First-principles data

According to evGW@r2SCAN, Nb substituting for Ir in IrN2 (P21/c) (12.5% Nb) has a theoretical largest energy gap near the Fermi level of 0.718 eV and a theoretical gap between the highest occupied and lowest unoccupied levels of 0.718 eV. At the HSE06 level, In2Ga3P5 (C2) shows a theoretical largest energy gap near the Fermi level of 2.120 eV and a theoretical gap between the highest occupied and lowest unoccupied levels of 2.120 eV. Experimentally, Ga0.6In0.4P (alloy, F-43m) has a band gap of 1.85 eV (approximate, 30-35 nm film made by In ion implantation into GaP(111) and annealing). At the PBEsol level, neutral interstitial Ce (Ce_i) in ceria (CeO2) (calculated in a cell of 24 atoms) shows a theoretical largest energy gap near the Fermi level of 2.066 eV and a theoretical gap between the highest occupied and lowest unoccupied levels of 0.000 eV. In experiments on undoped CeO2 (fluorite, Fm-3m), the band gap is 3.2 eV (single crystal, UV-visible absorption). According to TM, a neutral K vacancy defect (VK) (site 1 of 2) in K2TiWN4 (I-4) (calculated in a cell of 40 atoms) (remark: doubtful: the moment doesn't fit the electron count, so bands are partly filled on this k-mesh) has a theoretical largest energy gap near the Fermi level of 2.066 eV and a theoretical gap between the highest occupied and lowest unoccupied levels of 0.000 eV. According to HSE06, Li4BaAs2 (R-3m) has a theoretical largest energy gap near the Fermi level of 1.234 eV and a theoretical gap between the highest occupied and lowest unoccupied levels of 1.234 eV. At the LDA level, Ge substituting for B in BaBF5 (Pmn21) (1 in 4) shows a theoretical largest energy gap near the Fermi level of 3.617 eV and a theoretical gap between the highest occupied and lowest unoccupied levels of 0.606 eV. At the PBEsol level, a neutral Sr vacancy defect (VSr) in Sr2PtH4 (I4/mmm) (calculated in a cell of 35 atoms) shows a theoretical largest energy gap near the Fermi level of 1.016 eV and a theoretical gap between the highest occupied and lowest unoccupied levels of 1.016 eV. According to LDA, Y substituting for Ag in delafossite AgAlO2 (R-3m) (25% Y) has a theoretical largest energy gap near the Fermi level of 1.209 eV and a theoretical gap between the highest occupied and lowest unoccupied levels of 0.000 eV. When undoped AgAlO2 (3-layer polytype, R-3m) is measured, the band gap is 3.2 eV (powder, diffuse reflectance). According to PBEsol, Te replacing Br (TeBr) in Ca4N2BrI (R-3m) (site fraction 1/4) (remark: doubtful: the moment doesn't fit the electron count, so bands are partly filled on this k-mesh) has a theoretical largest energy gap near the Fermi level of 2.047 eV and a theoretical gap between the highest occupied and lowest unoccupied levels of 0.000 eV. At the HSE06 level, Ga2TaSbO8 (Cmmm) shows a theoretical largest energy gap near the Fermi level of 3.423 eV and a theoretical gap between the highest occupied and lowest unoccupied levels of 3.423 eV. At the HISS level, a neutral In vacancy (site 4 of 4) in In4GaAl3N8 (Cm) (32-atom cell) shows a theoretical largest energy gap near the Fermi level of 1.430 eV, a theoretical gap between the highest occupied and lowest unoccupied levels of 1.430 eV, a net spin magnetic moment per cell of 3 μ_B and a maximum local spin moment of 0.720 μ_B. According to PBEsol, a neutral Zn vacancy in Zn4SSe3 (P-43m) (32-atom cell) (remark: doubtful: the moment doesn't fit the electron count, so bands are partly filled on this k-mesh) has a theoretical largest energy gap near the Fermi level of 1.424 eV and a theoretical gap between the highest occupied and lowest unoccupied levels of 0.000 eV.